Calculated properties

Crystal & Symmetry & System & Method & Remark & V/N [Å3/atom] & experiment \\
\hline
ZrRuTe & F-43m & +0.8% axial strain in the [111] direction & DFT (LDA) & - & 20.1 & - \\
Sc$_{2}$TeSeH$_{2}$ & P-6m2 & - & DFT (LDA) & - & 14.2 & - \\
Zn2Hg2SeTe3 & P3m1 & -2.4% biaxial strain in the (10-10) plane & WC & - & 29.1 & - \\
K$_{2}$PbF$_{6}$ & P-3m1 & - & DFT (PBEsol) & - & 16.2 & - \\
RhGeO4 & Cmmm & +2% uniaxial strain along [010] & DFT (LDA) & - & 10.0 & - \\
Pd$_{5}$SnSe$_{2}$ & I4/mmm & +3% (001) biaxial strain & r²SCAN+D3(BJ) & - & 18.2 & - \\
bct Si & I4/mmm & -0.75% axial strain in the [001] direction & SCC-DFTB (tight binding) & - & 21.5 & unstrained Si (Fd-3m): volume = 20.02 Å³/atom (298 K, diffraction) \\
L12 Ni$_{3}$Si & - & - & DFT (r2SCAN) & - & 10.4 & - \\
Mo$_{3}$NbN$_{4}$ & I4/mmm & - & r²SCAN+SOC & - & 10.3 & - \\
Hf$_{2}$AlC & R3m & - & DFT (r2SCAN) & - & 16.6 & - \\
CoZrF$_{6}$ & R-3 & pressure: 3 GPa & DFT (PBEsol) & - & 12.8 & CoZrF6 (Fm-3m) at ambient pressure: volume = 15.93 Å³/atom (diffraction) \\
SiGe$_{3}$Cl$_{8}$ & Pm & - & HSE06+D3 & - & 30.9 & - \\
Mo$_{3}$S$_{3}$Se$_{2}$Te & P3m1 & - & DFT (LDA) & - & 18.9 & - \\
Mg$_{2}$SnO$_{4}$ & Cmc2$_{1}$ & pressure: 5 GPa & PBEsol+D3(BJ) & - & 10.3 & - \\
La$_{4}$Se$_{3}$O & Pm-3m & - & DFT (r2SCAN) & - & 26.1 & - \\
RuNi & P4/nmm & - & DFT (PBEsol) & - & 12.0 & - \\
Ta5Fe & P4/mmm & - & PET-OMat-S (machine-learned potential) & - & 17.0 & - \\
CdS & P3121 & - & DFT (PBEsol) & doubtful: the cell may not be fully relaxed & 22.0 & CdS (F-43m): volume = 24.81 Å³/atom (diffraction) \\
In2Te & Cmcm & +1% biaxial strain in the (100) plane & DFT (PBEsol) & - & 29.8 & - \\
NiRh$_{2}$Al$_{3}$ & P-3m1 & - & DFT (r2SCAN) & - & 12.8 & - \\
Cr$_{3}$Si & Pm-3n & -3.6% (001) biaxial strain & optB88-vdW & - & 10.9 & unstrained Cr3Si (Pm-3n): volume = 11.81 Å³/atom (diffraction) \\
Fe2Pd4CuPt & Cmmm & at 16 GPa & DFT (r2SCAN) & - & 13.1 & - \\
Ca$_{2}$Au$_{2}$SeTeF$_{2}$ & P4mm & - & hybrid DFT (HSE06) & - & 19.6 & - \\
Sn$_{6}$S$_{3}$TeSe$_{2}$ & Cm & - & DFT (r2SCAN) & - & 27.6 & - \\